Calculated properties

AuCu3-type Pt3Lu | PET-MAD (a learned potential that was trained on r2SCAN), at its own relaxed structure and not DFT's | V/N: 17 Å³ per atom [measured: volume = 16.33 Å³/atom (diffraction)]